DFT results

evGW0@r2SCAN gives GaAgGeSe4 [I-4, No. 82] (+1.2% uniaxial strain along [100]) a calculated E_gap of 2.41 eV. Experimentally, unstrained Ag0.5Ga0.5Ge0.5Se2 (alloy, I-42d) has a band gap of 1.86 eV.

HSE06 gives InAl3ZnCdO8 [Cm, No. 8] a calculated E_gap of 3.49 eV.